Calculated properties

- HInO$_2$ (No. 31): PET-OMat-S (machine-learned potential) V/N 10 Å^3/atom [experiment: volume 9.80 Å³/atom (diffraction)]
- MgBe$_2$N$_2$ (No. 164), +1% uniaxial strain along [0001]: PBE0 calculated band gap E$_g$ 6.0 eV
- NaCl-type strontium monotelluride, -3% uniaxial strain along [001]: GW (G0W0@PBE) calculated minimum direct band gap 3.392 eV [experiment: unstrained SrTe (Fm-3m): smallest direct gap 3.6 eV (optical spectroscopy)]
- antiperovskite Ca3NBi (Pm-3m): PBEsol elastic stiffness constant C$_{44}$ 51.31 GPa, Poisson's ratio ν$_H$ in the Hill approximation 0.165, v$_L$ (polycrystal) 5.034 km/s, transverse elastic wave velocity in the polycrystal 3.188 km/s, elastic Debye temperature θ$_D$ 368.1 K
- In$_2$AlN$_2$As (No. 119): PET-OMAD-S (machine-learned potential) elastic stiffness constant C$_{44}$ 28.10 GPa, Poisson's ratio ν$_H$ in the Hill approximation 0.383, Vickers hardness (empirical model) 4.262 GPa, v$_L$ (polycrystal) 5.017 km/s, transverse elastic wave velocity in the polycrystal 2.185 km/s, elastic Debye temperature θ$_D$ 286.7 K
- wurtzite CdTe (P63mc), at 6 GPa: rev-vdW-DF2 V/N 32 Å^3/atom [experiment: CdTe (F-43m) at ambient pressure: volume 34.01 Å³/atom (diffraction)]
- PtO$_2$ (platinic oxide) (No. 136), on the lattice of SnO2: PBEsol DOS near E$_F$ (about ±0.2 eV) 0.694 states/eV per atom
- w-BN (P63mc): GW (G0W0@PBEsol) calculated minimum direct band gap 10.26 eV [experiment: BN (hexagonal (layered), P63/mmc): smallest direct gap 6.42 eV (film, 300 K, photocurrent excitation spectroscopy)]
- rhombohedral sodium azide: r²SCAN V/N 14 Å^3/atom
- Na4IF3 (Pm-3m): LDA relative permittivity ε$_r$ (electronic contribution, averaged over directions) 2.350, static refractive index n(0) averaged over directions 1.533, refractive index difference n$_e$ − n$_o$ 0.000
- rock-salt ScN (Fm-3m), +2.4% uniaxial strain along [110], other dimensions held: PBEsol DOS near E$_F$ (about ±0.2 eV) 0.028 states/eV per atom, strain energy 8.368 meV/atom, uniaxial stress (tension positive) 9.783 GPa
- zinc-blende ZnSe, -1.6% uniaxial strain along [001]: PET-OMAD-S+D3(BJ) (machine-learned potential) strain energy 0.798 meV/atom, uniaxial stress (tension positive) -0.723 GPa